Q: What does MACE-MPA-0 (machine-learned potential) give for Ti6BAs2 (P-62m)?
A: The C44 is 106.6 GPa, the Voigt-Reuss-Hill Poisson ratio ν_VRH is 0.279, the polycrystalline longitudinal sound velocity is 7.137 km s⁻¹, the transverse acoustic velocity v_T in polycrystalline form is 3.954 km s⁻¹ and the Θ_D (elastic) is 533.4 K.

Task: estimate the GGA-PBEsol result for BaGa2As2O7 (R32).
Answer: wavenumber of the lowest-lying optical phonon at the Brillouin zone centre (negative if imaginary) -37.64 1/cm, one-third of the trace of the high-frequency dielectric tensor 3.267, directionally averaged long-wavelength refractive index 1.807 and birefringence Δn (n_e − n_o) -0.098

Q: What does PET-OMAD-S (machine-learned potential) give for C15 ZrCr2 (Fd-3m) (remark: without LO-TO splitting)?
A: The ω_max(Γ) is 323 1/cm.

Task: estimate the GGA-PBEsol result for LaNiO4 (P-1) (-2% uniaxial strain parallel to [001]) (remark: without LO-TO splitting).
Answer: ω_max(Γ) 898 1/cm

Q: What does GLLB-SC give for ScInS3 (P21/m) (+0.75% uniaxial strain parallel to [010])?
A: The calculated smallest valence-to-conduction band gap at the same k-point is 3.399 eV.

Task: estimate the GGA-PBEsol result for CaAg2Se2 (P-3m1).
Answer: Θ_D (elastic) 234.7 K

Task: estimate the GGA-PBEsol result for Na4In2PSb (Amm2).
Answer: near-Fermi-level density of states (DOS, window half-width ≈ 0.2 eV) 0.498 states/eV per atom

Task: estimate the r²SCAN result for half-Heusler TaPtGa (-2% uniaxial strain parallel to [110]).
Answer: strain-induced change in total energy 4.919 meV per atom and uniaxial stress σ (positive in tension) -4.211 GPa

Task: estimate the PET-OMAD-S+D3(BJ) (machine-learned potential) result for KNaZn2Sb2 (P-3m1).
Answer: compression modulus 32 GPa

Q: What does GGA-PBEsol give for delafossite silver indium oxide (-1% uniaxial strain parallel to [11-20]) (remark: without LO-TO splitting)?
A: The ω_max(Γ) is 602 1/cm.
When unstrained AgInO2 (3-layer polytype, R-3m) is measured, the highest zone-centre phonon is 614 cm⁻¹ (powder, Raman).

Q: What does GGA-PBEsol give for Sr2Pd2FeRuGe4 (C222)?
A: The compression modulus is 76 GPa.

Task: estimate the GGA-PBEsol result for Ti2Rh4SiGe (Cmmm) (biaxially strained by -0.75% in the (001) plane).
Answer: near-Fermi-level density of states (DOS, window half-width ≈ 0.2 eV) 0.491 states/eV per atom, strain-induced change in total energy 2.424 meV per atom and mean biaxial stress (tension positive) -3.797 GPa

Task: estimate the HSE result for Rb2PdAuF6 (Fm-3m).
Answer: calculated energy gap 0.0 eV

Q: What does HSE give for B2CO (I-42d)?
A: The calculated smallest valence-to-conduction band gap at the same k-point is 4.955 eV.

Q: What does r²SCAN give for Pb2AlTaO6 (Fm-3m) (at a pressure of 3 GPa)?
A: The wavenumber of the lowest-lying optical phonon at the Brillouin zone centre (negative if imaginary) is 44.70 1/cm.

Q: What does rVV10 give for In2SnF4 (I4/mmm) (using the In2PbF4 cell parameters) (remark: without LO-TO splitting)?
A: The ω_max(Γ) is 310 1/cm.